Computed values

We ran PBE0@PBE on the (100) surface of Al2BN3 in Cmc21 (4.5 Å film) and found that its ionization energy is 5.7 eV.
We ran r²SCAN on N replacing O in a sheet of Tl2O (x_N = 25%) and found that its ionization energy is 4.5 eV.
We ran HSE06@PBE on the (11-20) surface of ordered Cd0.25Hg0.25Zn0.5S in P3m1 (d_slab = 8.0 Å) and found that its ionization energy is 6.7 eV.
We ran HSE06 on the (110) surface of AlAs (d_slab = 10.0 Å) and found that its ionization energy is 5.8 eV. Experimentally, AlAs (F-43m) has an ionisation energy of 6 eV.
When the (11-20) surface of CdMgAsCl in P3m1 (d_slab = 4.4 Å) is calculated with r²SCAN, the ionization energy is 5.6 eV.
When the (110) surface of β-cristobalite SiO2 in I-42d (d_slab = 10.6 Å) is calculated with r²SCAN+D4, the ionization energy is 8.4 eV. Measurements on SiO2 (amorphous) find an ionisation energy of 9.4 eV.
We ran HSE06 on a two-dimensional (2D) nanosheet of ordered SnSe0.75S1.25 in Cm (1-layer-thick film) (remark: doubtful) and found that its ionization energy is 6.8 eV.
We ran HSE06@PBE on the (100) surface of polar orthorhombic ZrO2 (d_slab = 8.0 Å) and found that its ionization energy is 8.4 eV.
When the (11-20) surface of ordered AlP0.5As0.5 in R3m (d_slab = 5.9 Å) is calculated with PW91, the ionization energy is 5.5 eV.
We ran PBE+D4 on the (11-20) surface of In2NAs in P3m1 (d_slab = 5.8 Å) and found that its ionization energy is 4.9 eV.
When a two-dimensional (2D) nanosheet of ReWNbS6 in Cm (2-layer) is calculated with rev-vdW-DF2 (remark: doubtful), the ionization energy is 5.4 eV.
We ran LDA on the (100) surface of GaKF4 in I-4m2 (d_slab = 14.9 Å) and found that its ionization energy is 9.0 eV.
When the (10-10) surface of wurtzite CdO in P63mc (d_slab = 12.6 Å) is calculated with r²SCAN, the ionization energy is 5.7 eV.
We ran r²SCAN on a two-dimensional (2D) nanosheet of ordered As2S1.5Se1.5 (remark: doubtful) and found that its ionization energy is 5.4 eV.
We ran PBEsol+D3(BJ) on the (110) surface of GaAs (d_slab = 6.0 Å) and found that its ionization energy is 5.0 eV. Measurements on it find an ionisation energy of 5.47 eV ((110) face).
We ran PBE+D2 on the (010) surface of GeSi5 in Imm2 (slab thickness 17.4 Å, H-passivated) and found that its ionization energy is 4.6 eV.
When the (110) surface of β-Mg2P2O7 in C2/m (d_slab = 5.0 Å) is calculated with PBE, the ionization energy is 7.3 eV.
When the (11-20) surface of In3As2Sb in P3m1 (4.4 Å film) is calculated with PBE, the ionization energy is 4.8 eV.
We ran PBE on the (010) surface of SnGeN2 in Ima2 (3.9 Å film) and found that its ionization energy is 4.9 eV.
When a two-dimensional (2D) nanosheet of Mo2WS6 is calculated with LDA, the ionization energy is 6.1 eV.
When a sheet of Ba3SrF4I4 is calculated with PBE0@PBE (remark: doubtful), the ionization energy is 7.9 eV.
When a two-dimensional (2D) nanosheet of ScAlO3 in P3m1 (1-layer-thick film) is calculated with PBE+D3(BJ) (remark: doubtful), the ionization energy is 8.7 eV.
When the (100) surface of ordered Sn0.5Ge0.5O2 in P-421m (d_slab = 9.3 Å) is calculated with PBE, the ionization energy is 7.9 eV.
When the (001) surface of rock-salt YN in Fm-3m (7.4 Å film) is calculated with PBE, the ionization energy is 3.2 eV.